Computed values

Calculations on conduction electrons in Sr4Ti3O10 (space group I4/mmm) with HSE06 with spin–orbit coupling yield a peak τ-scaled power factor σS²/τ at room temperature of 8.1 ×10¹⁰ W/(m K² s), a peak τ-scaled power factor σS²/τ at 600 K of 18 ×10¹⁰ W/(m K² s) and a peak τ-scaled power factor σS²/τ at 900 K of 30 ×10¹⁰ W/(m K² s).
With r2SCAN+U, we obtain for ZnCo(PO4)(OH) (space group P-1) a mean atomic volume of 11.8 A^3/atom.
With r2SCAN+rVV10, we obtain for Ba3Sr3Bi2N2 (space group P63/mmc) (absolute temperature 300 K) a frequency ω at which the normalized cumulative κ_L of 100 nm grains reaches 50% of 46 cm⁻¹ and a frequency ω at which the normalized cumulative κ_L of 100 nm grains reaches 90% of 254 cm⁻¹.
Calculations on CaCuN (space group P42/mmc) (absolute temperature 300 K) with r²SCAN yield a cubic-to-harmonic force ratio in percent at classical thermal displacements of 18, a Γ_4ph as a percentage of Γ_total for heat-carrying phonons of 19 and a coherence contribution to lattice thermal conductivity in percent of 3.
With r²SCAN, we obtain for MgZn2MoN4 (space group I-42m) (remark: signs depend on the cell's orientation) an optical-phonon contribution to the Pockels tensor element r63 of 0.69 pm/V and an optical-phonon contribution to the Pockels tensor element r41 of 0.31 pm/V.
With r²SCAN, we obtain for alpha-ruthenium tetraphosphide (space group P21/c) a √⟨u_a²⟩ of Ru at 298 K of 0.053 Å, an rms vibrational amplitude of Ru in the b direction at 298 K of 0.053 Å, an rms thermal displacement of Ru atoms parallel to c at 298 K of 0.050 Å, a √⟨u_a²⟩ of P at 298 K of 0.061 Å, an rms vibrational amplitude of P in the b direction at 298 K of 0.060 Å and an rms thermal displacement of P atoms parallel to c at 298 K of 0.060 Å.
Calculations on Ca2InRuO6 (space group P21/c) with r²SCAN yield a highest phonon frequency ω_max of 731 cm⁻¹, a mean phonon frequency of 332 cm⁻¹, an equivalent Debye temperature for the first phonon frequency moment of 636 K, a largest frequency gap in the phonon band structure of 76 cm⁻¹, a zero-point vibrational energy of 61.7 meV atom⁻¹ and a constant-volume specific heat capacity at 298 K of 0.504 J/g·K.
With r²SCAN, we obtain for Sc2SnS4 (space group Cmcm) (remark: has imaginary modes) a min. phonon freq. (imag. as negative) of -68 cm⁻¹, a highest phonon frequency ω_max of 366 cm⁻¹ and a highest LO phonon frequency at Γ of 366 cm⁻¹.
With r²SCAN, we obtain for PbSb2O6-type CaSb2O6 (space group P-31m) (at 300 K) a κ_L of 13 W/(m·K), a κ_lat without phonon-isotope scattering of 13 W/(m·K), a lattice thermal conductivity at a grain size of 100 nm of 8.3 W/(m·K), a lattice thermal diffusivity (D_lat) of 5.8 mm²/s, a volumetric specific heat at constant volume of 2.27 MJ/(m³ K) and a heat-capacity-weighted anharmonic phonon linewidth as a percentage of frequency of 0.85.
With r2SCAN+U and HSE06, we obtain for V6O11 (space group P-1) an optical dielectric constant of 6.82, a phonon contribution to the static permittivity of 18.7, a real part of the refractive index of 2.61, a n_max − n_min of 0.303, a below-bandgap Fresnel reflectance of 0.199 and an optical polarizability of 27.1 Å³ per formula unit.
Calculations on YCo4B4 (space group P42/nmc) with r²SCAN yield an rms thermal displacement of Y atoms parallel to c at 298 K of 0.057 Å, an Y RMS displacement ⊥ c at 298 K of 0.061 Å, an rms thermal displacement of Co atoms parallel to c at 298 K of 0.061 Å, a Co RMS displacement ⊥ c at 298 K of 0.062 Å, an rms thermal displacement of B atoms parallel to c at 298 K of 0.079 Å and a B RMS displacement ⊥ c at 298 K of 0.074 Å.
With r²SCAN, we obtain for mitrofanovite Pt3Te4 (space group R-3m) an intrinsic resistivity at 300 K of 19.0 uOhm cm. Measurements on Pt3Te4 (R-3m) find a resistivity of 26 μΩ cm (trigonal layered mitrofanovite, single crystal, in the basal plane, 295 K, four-point probe).